At the LDA level, MnRhCd2 (space group Fm-3m) (at 3 GPa) shows a mean density of states in a window of roughly ±0.2 eV centred on E$_F$ of 0.604 states/eV per atom, a mean magnitude of the group velocity on the Fermi surface of 4.435 10⁵ m/s, a spin polarization near E$_F$ of -31.28 % and a maximum local spin moment of 3.445 μB.

According to PBE, Hg (space group P6/mmm) has a mean density of states in a window of roughly ±0.2 eV centred on E$_F$ of 0.189 states/eV per atom and a mean magnitude of the group velocity on the Fermi surface of 11.40 10⁵ m/s.

According to LDA, MgZrBi$_2$ (space group R-3m) (+0.5% uniaxial strain along [0001]) has a mean density of states in a window of roughly ±0.2 eV centred on E$_F$ of 0.454 states/eV per atom and a mean magnitude of the group velocity on the Fermi surface of 4.765 10⁵ m/s.

According to TPSS, NbMoN$_2$ (space group P-3m1) (-3% uniaxial strain along [0001]) has a mean density of states in a window of roughly ±0.2 eV centred on E$_F$ of 0.379 states/eV per atom.

At the LDA level, NbMo$_2$S$_3$Se$_3$ (space group P3m1) (+0.75% biaxial strain in the (0001) plane) shows a mean density of states in a window of roughly ±0.2 eV centred on E$_F$ of 0.297 states/eV per atom.

At the PBEsol level, KScRu$_2$O$_6$ (space group I-42m) shows a mean density of states in a window of roughly ±0.2 eV centred on E$_F$ of 0.623 states/eV per atom.

At the r²SCAN level, PdSi (space group Pm-3m) (at 1.5 GPa) shows a mean density of states in a window of roughly ±0.2 eV centred on E$_F$ of 0.297 states/eV per atom and a mean magnitude of the group velocity on the Fermi surface of 9.926 10⁵ m/s.

According to r²SCAN, AuAg2Sb (space group P-6m2) has a mean density of states in a window of roughly ±0.2 eV centred on E$_F$ of 0.331 states/eV per atom.

At the AM05 level, Mg$_2$LiGe (space group F-43m) (remark: doubtful) shows a mean density of states in a window of roughly ±0.2 eV centred on E$_F$ of 0.395 states/eV per atom and a mean magnitude of the group velocity on the Fermi surface of 7.785 10⁵ m/s.

At the PBEsol level, a free-standing 2D crystal of ZrMoS$_4$ (+0.5% biaxial strain in its plane) shows a mean density of states in a window of roughly ±0.2 eV centred on E$_F$ of 0.583 states/eV per atom, a strain energy of 0.565 meV atom⁻¹ and an average in-plane stress (tensile positive) of 0.655 N/m.

According to LAK, LiAgSn$_2$ (space group P-3m1) has a mean density of states in a window of roughly ±0.2 eV centred on E$_F$ of 0.357 states/eV per atom and a mean magnitude of the group velocity on the Fermi surface of 9.838 10⁵ m/s.

According to r²SCAN, Ti3VSi3Ge (space group Pm) has a mean density of states in a window of roughly ±0.2 eV centred on E$_F$ of 0.579 states/eV per atom.

At the PBEsol level, Sr2HfRuO6 (space group C2/m) (+1.5% biaxial strain in the (001) plane) shows a mean density of states in a window of roughly ±0.2 eV centred on E$_F$ of 0.279 states/eV per atom, a spin polarization near E$_F$ of -97.01 %, a maximum local spin moment of 1.064 μB, a strain energy of 4.367 meV atom⁻¹ and an average in-plane stress (tensile positive) of 3.813 GPa.

According to PBEsol, Co$_2$AgCu$_2$ (space group C2/m) (-1% uniaxial strain along [001]) has a mean density of states in a window of roughly ±0.2 eV centred on E$_F$ of 0.963 states/eV per atom, a spin polarization near E$_F$ of -67.18 %, a maximum local spin moment of 1.620 μB, a strain energy of 0.340 meV atom⁻¹ and a uniaxial stress σ (positive in tension) of -0.617 GPa.

According to PBEsol, LaIn$_2$Sn (space group P4/mmm) (+1.5% biaxial strain in the (110) plane, other dimensions held) (remark: doubtful: the k-mesh, or the interpolation on it, may be too coarse) has a mean density of states in a window of roughly ±0.2 eV centred on E$_F$ of 0.643 states/eV per atom and a mean magnitude of the group velocity on the Fermi surface of 4.767 10⁵ m/s.

According to PBE, Ta$_4$CN$_3$ (space group Pm-3m) has a mean density of states in a window of roughly ±0.2 eV centred on E$_F$ of 0.432 states/eV per atom.

At the PBEsol level, LuY (space group P-6m2) shows a mean density of states in a window of roughly ±0.2 eV centred on E$_F$ of 1.769 states/eV per atom and a mean magnitude of the group velocity on the Fermi surface of 2.855 10⁵ m/s.

According to r²SCAN, YGa3N4 (space group Cmmm) (remark: doubtful) has a mean density of states in a window of roughly ±0.2 eV centred on E$_F$ of 0.022 states/eV per atom.

At the PBEsol level, CoNi$_2$Si$_6$ (space group P-3m1) (-4.5% biaxial strain in the (0001) plane) shows a mean density of states in a window of roughly ±0.2 eV centred on E$_F$ of 0.156 states/eV per atom, a strain energy of 69.46 meV atom⁻¹ and an average in-plane stress (tensile positive) of -20.54 GPa.

At the PBEsol level, β-brass (CuZn) (space group Pm-3m) shows a mean density of states in a window of roughly ±0.2 eV centred on E$_F$ of 0.245 states/eV per atom and a mean magnitude of the group velocity on the Fermi surface of 13.52 10⁵ m/s.

According to LDA, Heusler MnPd$_2$Sb (space group Fm-3m) has a mean density of states in a window of roughly ±0.2 eV centred on E$_F$ of 0.456 states/eV per atom, a mean magnitude of the group velocity on the Fermi surface of 5.235 10⁵ m/s, a spin polarization near E$_F$ of -19.21 % and a maximum local spin moment of 3.864 μB. As measured, it has an ordered moment of 4.4 μB (for Mn, magnetic and neutron diffraction study).

According to PBE, SnSi$_3$C$_2$Ge$_2$ (space group Pmm2) has a mean density of states in a window of roughly ±0.2 eV centred on E$_F$ of 0.338 states/eV per atom.

At the PBE+D3(BJ) level, ordered Mg$_{0.25}$Zn$_{0.75}$S (space group Pm-3m) (at 5 GPa) (remark: doubtful) shows a mean density of states in a window of roughly ±0.2 eV centred on E$_F$ of 0.073 states/eV per atom.

At the PBEsol level, Ba2TiVS6 (space group P-3m1) (+2% biaxial strain in the (0001) plane) (remark: doubtful) shows a mean density of states in a window of roughly ±0.2 eV centred on E$_F$ of 0.357 states/eV per atom and a spin polarization near E$_F$ of 36.19 %.